DFT results

When TaW2N3 [Amm2, no. 38] (under biaxial strain of +1.5% in the (100) plane) is calculated with DFT-PBEsol, the a is 2.847 angstrom, the lattice constant b is 2.916 angstrom, the length of lattice vector c is 15.16 angstrom, the mass density is 15.59 g/cm³, the mean distance to the closest neighbouring atom is 2.201 angstrom and the shortest bond length from Ta to its first coordination sphere is 2.209 angstrom.
When Li6NBr3 [I4/m, no. 87] is calculated with DFT-PBE, the a is 6.354 angstrom, the length of lattice vector c is 8.919 angstrom, the mass density is 2.724 g/cm³, the mean distance to the closest neighbouring atom is 2.148 angstrom, the shortest bond length from Li to its first coordination sphere is 1.904 angstrom and the first-shell Li bond distance (max.) is 1.928 angstrom.
When Ca2BiCl [P3m1, no. 156] is calculated with PET-MAD-S 1.6 (machine-learned potential), the formation energy per atom is -1.58 eV atom⁻¹.
We ran DFT-PBEsol on MgZn [R-3m, no. 166] (remark: doubtful: it includes the strain energy of another functional's geometry) and found that its formation energy per atom is 0.04 eV atom⁻¹. Experiment gives MgZn (phase not stated) a formation enthalpy of -4 kcal/mol, or -0.0867 eV/atom (298 K).
When InAlSb2 [P-4m2, no. 115] (-2.25% biaxial strain parallel to (001), zero out-of-plane strain) is calculated with TPSS, the E_strained − E_unstrained is 11.88 meV per atom and the avg. in-plane stress (+ = tension) is -2.555 GPa.
When WNb3C2N2 [Pm, no. 6] is calculated with LAK, the electronic DOS in a window of about ±0.2 eV centered on the Fermi energy is 0.365 states/eV per atom.
When Zn3MoN4 [Pm, no. 6] is calculated with WC, the cell volume per atom is 12.4 Å³ per atom. When Zn3MoN4 (Pmn21) is measured, the volume is 12.33 Å³/atom (295 K, diffraction).
We ran DFT-PBEsol on TaNbC2 [R-3m] (+2% uniaxial strain along [11-20]) and found that its mean transverse normal strain is -0.474 %.